Q: What does DFT-HSE06 give for SiSe (silicon monoselenide) (space group Cmc2₁, No. 36)?
A: The calculated smallest direct gap is 1.76 eV and the calculated Eg (with SOC) is 1.75 eV.

Task: estimate the DFT-HSE06 result for CaRb₂O₂ (space group I-42d, No. 122).
Answer: calculated smallest direct gap 3.94 eV

Task: estimate the DFT-HSE06 result for GaZnLuO₄ (space group P2/m, No. 10).
Answer: calculated smallest direct gap 4.09 eV, density 7.39 g/cm3 and energy above the convex hull of competing phases 30 meV per atom

Q: What does DFT-HSE06 give for wittichenite Cu₃BiS₃?
A: The calculated smallest direct gap is 1.86 eV and the calculated Eg (with SOC) is 1.29 eV.
When it is measured, the band gap is 1.2 eV (wittichenite). When Cu3BiS3 (P212121) is measured, the smallest direct gap is 1.18 eV (film, 80 K, optical absorption onset).

Task: estimate the HSE06+D3 result for ThO2 (space group P63/mmc).
Answer: calculated smallest direct gap 1.01 eV, calculated Eg (with SOC) 1.05 eV, density 10.30 g/cm3 and energy above the convex hull of competing phases 773 meV per atom
As measured, ThO2 (cubic, Fm-3m) has a density of 10010 kg/m³. As measured, ThO2 (fluorite (cubic), Fm-3m) has a band gap of 5.4 eV (single crystal, spectroscopic ellipsometry).

Q: What does DFT-HSE06 give for PbSbTeSeI (space group Pnma, No. 62)?
A: The calculated smallest direct gap is 1.69 eV.

Task: estimate the DFT-HSE06 result for RbAl7O2N6 (space group I-4m2).
Answer: calculated smallest direct gap 4.83 eV

Q: What does r²SCANh give for Ga₂CuCa₃P₃S (space group R3m, No. 160)?
A: The calculated smallest direct gap is 1.37 eV, the density is 3.61 g/cm3 and the energy above the convex hull of competing phases is 14 meV per atom.

Q: What does DFT-HSE06 give for PtPbCl₄ (space group Cmc2₁, No. 36)?
A: The calculated smallest direct gap is 3.12 eV, the calculated Eg (with SOC) is 2.68 eV, the density is 5.01 g/cm3 and the energy above the convex hull of competing phases is 26 meV per atom.

Task: estimate the DFT-HSE06 result for Ba₅PS₃ (space group P2/m, No. 10).
Answer: calculated smallest direct gap 0.61 eV

Q: What does DFT-HSE06 give for alpha-tin(II) sulfide (space group Pnma, No. 62)?
A: The calculated smallest direct gap is 1.32 eV and the calculated Eg (with SOC) is 1.10 eV.
In experiments on SnS (Pnma), the smallest direct gap is 1.28 eV (orthorhombic puckered-layer (Pmcn), 300 K, polarized reflection/transmission) and the band gap is 1.1 eV (herzenbergite, indirect).

Task: estimate the DFT-HSE06 result for Ba₂Si₂Te (space group Fd-3m, No. 227).
Answer: calculated smallest direct gap 1.50 eV and calculated Eg (with SOC) 1.45 eV